{"formula": "hexagonal AgO2Y", "sg": "P6_3/mmc, no. 194", "case": "(11-20)-plane biaxial strain: -1.5%", "xc": "DFT-PBEsol", "a-axis lattice constant [Å]": 3.461, "c-axis lattice parameter [Å]": 12.06, "density [g/cc]": 5.989, "avg. NN distance r_NN [Å]": 2.067, "shortest center-to-vertex distance in the Y coordination polyhedron [Å]": 2.237, "longest Y–neighbour distance in the first coordination sphere [Å]": 2.256}
{"formula": "Sb2S3", "case": "sheet, on the lattice of Sb2Se3", "xc": "SCAN", "IP [eV]": 5.76}
{"formula": "tetragonal O9Pb3Ti2Zr", "sg": "P4mm, no. 99", "case": "under biaxial strain of +2.25% in the (001) plane, other dimensions fixed", "xc": "DFT-PBE", "calculated bandgap energy [eV]": 1.86}
{"formula": "3C-CSi", "sg": "F-43m, no. 216", "xc": "TPSS", "volume [Å3/atom]": 10.4, "lab value": "volume 10.35 Å³/atom (diffraction)"}
{"formula": "WS2", "sg": "P63/mmc", "case": "+1.5% uniaxial strain along [1-100]", "xc": "PET-OMat-S+D3(BJ) (machine-learned potential)", "E(ε) − E(0) [meV/atom]": 2.616, "longitudinal stress in uniaxial tension (+) or compression (−) [GPa]": 3.171}
{"formula": "rhombohedral ordered Ge0.1Si0.9", "sg": "R3m, no. 160", "xc": "SCAN", "average electron effective mass [m₀]": 0.27}
{"formula": "ThTi2O6", "sg": "C2/c", "case": "+1% uniaxial strain along [010]", "xc": "PET-MAD-S 1.6 (machine-learned potential)", "volume [Å3/atom]": 12.2, "lab value": "unstrained ThTi2O6 (C2/c): volume 12.07 Å³/atom (diffraction)"}
{"formula": "Al3P2As", "sg": "P3m1", "case": "+1% uniaxial strain along [0001]", "xc": "HSE06@PBE", "calculated smallest valence-to-conduction band gap at the same k-point [eV]": 3.257}
{"formula": "tetragonal Ru2TiW", "sg": "P4/mmm, no. 123", "xc": "MACE-MPA-0 (machine-learned potential)", "bulk modulus B_0 [GPa]": 279}
{"formula": "cubic perovskite PbSnO3", "sg": "Pm-3m", "xc": "HSE06@PBE", "calculated bandgap energy [eV]": 3.02, "lab value": "PbSnO3 (Fd-3m): band gap 2.8 eV (powder, UV-vis diffuse reflectance)"}
{"formula": "trigonal ordered Hg0.5Zn0.5S", "sg": "P3m1, no. 156", "case": "under uniaxial strain of -0.8% in the [0001] direction", "xc": "DFT-PBE", "calculated bandgap energy [eV]": 0.41}
{"formula": "orthorhombic O5Ta2", "sg": "Pmmn, no. 59", "xc": "DFT-PBE", "calculated bandgap energy [eV]": 2.07, "lab value": "O5Ta2 (phase not stated): band gap 3.9 eV"}
{"formula": "orthorhombic IrPtSi2", "sg": "Pmm2, no. 25", "xc": "DFT-PBEsol", "remark": "without LO-TO splitting", "highest-frequency Γ mode without LO–TO splitting [cm-1]": 385}
{"formula": "tetragonal O3RuSr", "sg": "P4/mbm, no. 127", "xc": "DFT-PBEsol", "remark": "doubtful", "spin polarisation near the Fermi level [%]": -29.55}
{"formula": "trigonal BrSi2Y3", "sg": "P-3m1, no. 164", "xc": "DFT (LDA)", "density of states within about 0.2 eV of the Fermi energy [states/eV per atom]": 0.334}
{"formula": "hexagonal ordered InSe0.5S0.5", "sg": "P-6m2, no. 187", "case": "(0001)-plane biaxial strain: -2%", "xc": "DFT (LDA)", "calculated smallest valence-to-conduction band gap at the same k-point [eV]": 0.698}
{"formula": "orthorhombic AsBIn2P2", "sg": "Imm2, no. 44", "xc": "PET-OMAD-S (machine-learned potential)", "E_form [eV per atom]": -0.07}
{"formula": "trigonal ordered MoS0.5Se1.5", "sg": "P3m1, no. 156", "xc": "DFT (LDA)", "remark": "doubtful: it includes the strain energy of another functional's geometry", "E − E(P-6m2 ordering) [meV/atom]": -2.093}
{"formula": "zinc-blende AlP", "sg": "F-43m, no. 216", "case": "(110)-plane biaxial strain: +0.5%", "xc": "DFT-PBEsol", "volume [Å3/atom]": 20.6}
{"formula": "rhombohedral CdF6Sn", "sg": "R-3, no. 148", "xc": "DFT-PBE", "a-axis lattice constant [Å]": 5.579, "c-axis lattice parameter [Å]": 14.85, "density [g/cc]": 4.296, "avg. NN distance r_NN [Å]": 2.037, "lab value": "a = 5.37, c = 14.47 Å (diffraction)"}
{"formula": "BaSrZr2O6", "sg": "P4/mmm", "xc": "DFT-PBE", "volume [Å3/atom]": 14.8}
{"formula": "rhombohedral CdS3Sn", "sg": "R3m, no. 160", "case": "under uniaxial strain of -1.5% in the [1-100] direction", "xc": "DFT (LDA)", "density of states within about 0.2 eV of the Fermi energy [states/eV per atom]": 0.260, "E(ε) − E(0) [meV/atom]": 1.148, "longitudinal stress in uniaxial tension (+) or compression (−) [GPa]": -1.091}
{"formula": "trigonal Al2InN4Sc", "sg": "P3m1, no. 156", "case": "(10-10)-plane biaxial strain: +2%", "xc": "rVV10", "average electron effective mass [m₀]": 0.26}
{"formula": "orthorhombic MoReSe8W2", "sg": "Pmm2, no. 25", "xc": "r2SCAN+rVV10", "volume [Å3/atom]": 20.7}